compound & space group & case & theory & remark & result & experimental value \\
\hline
Sr3VMnO8 & R3m & neutral O vacancy (site 3 of 4), 26-atom cell & PBEsol & - & total magnetic moment per cell 5.999 Bohr magnetons & - \\
ordered Al$_{0.5}$Ga$_{0.5}$P & #156 & neutral phosphorus vacancy (next to 3 Al and 1 Ga), supercell size: 32 atoms & PBE & - & avg. 1NN radial relaxation around the defect (+ outward, − inward) -0.116 angstrom; displacement d$_{max}$ of the most displaced host atom 0.400 angstrom & - \\
Zn2SnGeO6 & R3 & - & SevenNet-0 (machine-learned potential) & - & bulk modulus B 146 GPa & - \\
In2GaAl3SbAs5 & Cm & - & PBEsol & - & E$_{form}$ -0.27 eV/atom & - \\
hexagonal Ta5Si3 & P63/mcm & Mo substituting for Ta (8-fold site), 1 in 20 & PBEsol & - & ΔE$_{sub}$ -0.02 eV & - \\
GeSi3C3Sn & P3m1 & Sb substituting for Ge, 1 in 4 & PBEsol+D3(BJ) & - & N(E) within ~0.4 eV of E$_{F}$ 0.183 states/eV per atom & - \\
Hf$_{3}$TaSi$_{8}$ & #21 & neutral silicon vacancy (next to 4 Hf, 9 Si and 1 Ta), supercell size: 24 atoms & r2SCAN & - & N(E) within ~0.4 eV of E$_{F}$ 0.328 states/eV per atom & - \\
ordered Sn$_{0.5}$Si$_{0.5}$O$_{2}$(110) surface & #20 & film thickness 10.2 Å & PBEsol & - & mean nearest-neighbour (NN) spacing 1.698 angstrom; separation of the film's two opposite outermost atomic planes 7.846 angstrom; shortest nearest-neighbor distance 1.604 angstrom & - \\
CuSn$_{4}$(110) surface & #68 & film thickness 8.5 Å & PBEsol & - & N(E) within ~0.2 eV of E$_{F}$ 0.423 states/eV per atom & - \\
ordered Mg$_{0.5}$Hg$_{0.25}$Zn$_{0.25}$O & #123 & neutral magnesium vacancy, supercell size: 32 atoms & r2SCAN & - & N(E) within ~0.4 eV of E$_{F}$ 0.122 states/eV per atom & - \\
Sn$_{3}$S$_{5}$Se & #156 & neutral sulfur vacancy (site 2 of 5), supercell size: 36 atoms & r2SCAN+D3(BJ) & - & computed max. energy gap near E$_{F}$ 0.824 eV; computed E$_{LUMO}$ − E$_{HOMO}$ 0.824 eV & - \\
GeSi$_{3}$C(010) surface & #8 & film thickness 3.5 Å & PBEsol & - & electron affinity 4.33 eV & - \\
2H-TaS2 & P63/mmc & - & PBE+D3(BJ) & - & a 3.301 angstrom; unit cell dimension c 12.03 angstrom & a = 3.315 Å (powder X-ray diffraction) \\
GeCSi$_{4}$ & #2 & - & WC & - & computed electronic band gap 0.36 eV & - \\
YRu$_{3}$B$_{2}$ & #191 & neutral antisite ruthenium on the yttrium sublattice, vs. pure elements, 36 atoms/cell & PBEsol & - & ΔE$_{f}$ 2.73 eV & - \\
Ti$_{2}$CN(10$\bar{1}$0) surface & #166 & film thickness 3.5 Å & r2SCAN & - & N(E) within ~0.2 eV of E$_{F}$ 0.337 states/eV per atom & - \\
ordered Hg$_{0.5}$Cd$_{0.5}$S(10$\bar{1}$0) surface & #186 & film thickness 7.2 Å & HSE06@PBE & - & electron affinity 4.58 eV & - \\
Zr$_{4}$PtZn(100) surface & #12 & film thickness 5.4 Å & LDA & doubtful: the cell's symmetry or starting geometry may have kept it from a lower structure & γ$_{surf}$ 2.22 J/m2 & - \\
ε-tantalum nitride(10$\bar{1}$0) surface & #189 & film thickness 6.0 Å & PBE & - & vacuum work function 3.68 eV & TaN (phase not stated): work function 4.3 eV (film, approximate, gate metal) \\
B2 cesium bromide & - & - & PBEsol & - & a 4.242 angstrom; mass density 4.631 g/cm3; mean nearest-neighbour (NN) spacing 3.673 angstrom; Br–neighbour distance averaged over the 8 closest atoms 3.673 angstrom & a = 4.29 Å (cubic CsCl type, quoted experimental value), density 4.44 g/cm³ (Tl-activated scintillator) \\
zeta′-Ag$_{2}$Ga & - & cadmium-on-gallium substitution (site 1 of 2), 1-in-9 replacement & r2SCAN & - & a 7.802 angstrom; unit cell dimension c 2.888 angstrom; mean dopant-site bond length (CN = 11) 2.884 angstrom; per-atom volume change ΔV/V$_{0}$ 0.891 % & - \\
CaZn2Sb2 & P-3m1 & (11-20) surface, 6.6 Å film & PBEsol & - & mean nearest-neighbour (NN) spacing 2.740 angstrom; separation of the film's two opposite outermost atomic planes 4.860 angstrom; shortest nearest-neighbor distance 2.632 angstrom & - \\
In5As4Sb & R3m & Mg substituting for In (site 1 of 5), 20% Mg & PBEsol & - & computed E$_{LUMO}$ − E$_{HOMO}$ 0.000 eV & - \\
LaIrSi-type BaPtAs & - & - & BLYP & - & N(E) within ~0.4 eV of E$_{F}$ 0.411 states/eV per atom & - \\
TiSnSe$_{4}$ & #10 & ultrathin sheet, 2-layer stack & PBE & - & vacuum work function 5.64 eV & - \\
LiAlO$_{2}$ (lithium aluminate) & #92 & cadmium-on-lithium substitution, x_Cd = 25% & r2SCAN & - & computed max. energy gap near E$_{F}$ 3.252 eV; computed E$_{LUMO}$ − E$_{HOMO}$ 0.000 eV & - \\
ordered Sn$_{0.125}$Si$_{0.875}$C & #216 & - & MACE-MPA-0 (machine-learned potential) & - & isotropic Poisson ratio (VRH) 0.220; H$_{V}$ (empirical estimate) 20.72 GPa; longitudinal wave velocity of the polycrystalline aggregate 9.996 km/s; speed of sound (shear waves, polycrystal) 5.990 km/s; Debye temperature Θ$_{D}$ from the average sound velocity 882.8 K & - \\
HfZrTi2Si8 & Cm & Ta substituting for Ti, 1 in 4 & r2SCAN+SOC & - & N(E) within ~0.4 eV of E$_{F}$ 0.300 states/eV per atom & - \\
Ca2NH & P-3m1 & (10-10) surface, 15.0 Å film & vdW-DF-C09 & doubtful & computed electronic band gap 1.25 eV & - \\
Au$_{2}$WS$_{4}$ & #111 & ultrathin sheet, 2-layer stack & HSE06@PBE & - & computed electronic band gap 1.55 eV & - \\
BiTeI (bismuth telluroiodide) & #156 & ultrathin sheet, layer count 1 & LDA & - & CBM effective mass 0.16 m0 & - \\
zinc-blende ZnSe(110) surface & - & film thickness 10.0 Å & PBE+D4 & - & ionization potential 5.63 eV & ionisation energy 6.82 eV ((110) face) \\